silver (Ag) (R3̄m) by EAM (force field) → atomic volume 17 A^3/atom; vs experimental value: Ag (Fm-3m): volume 17.06 Å³/atom (diffraction)
Mg₃SnO₄ (Cmmm) by MACE-MPA-0 (machine-learned potential) → atomic volume 12 A^3/atom
fcc aluminum by DFT (PBEsol) → atomic volume 16 A^3/atom; vs experimental value: volume 16.41 Å³/atom (diffraction)
simple cubic Ge (Pm-3m) by PET-OMat-S (machine-learned potential) → atomic volume 20 A^3/atom; vs experimental value: Ge (Fd-3m): volume 22.63 Å³/atom (298 K, diffraction)